Calculated properties

- orthorhombic SiP, geometry from r2SCAN plus rVV10 nonlocal correlation: r2SCANh calculated direct gap E_g^dir 2.06 eV; vs experiment: band gap = 1.71 eV
- RbAuCl4 [C2/c], geometry from r2SCAN plus rVV10 nonlocal correlation: LC-ωPBE calculated direct gap E_g^dir 8.53 eV
- KF [Fm-3m], r²SCAN-relaxed geometry: CAM-B3LYP calculated direct gap E_g^dir 11.39 eV; vs experiment: band gap = 11.0 eV (NaCl structure, approximate value)
- Rb3Nb2AsSe11 [Cc], geometry from r2SCAN plus rVV10 nonlocal correlation: G₀W₀@PBE calculated direct gap E_g^dir 2.21 eV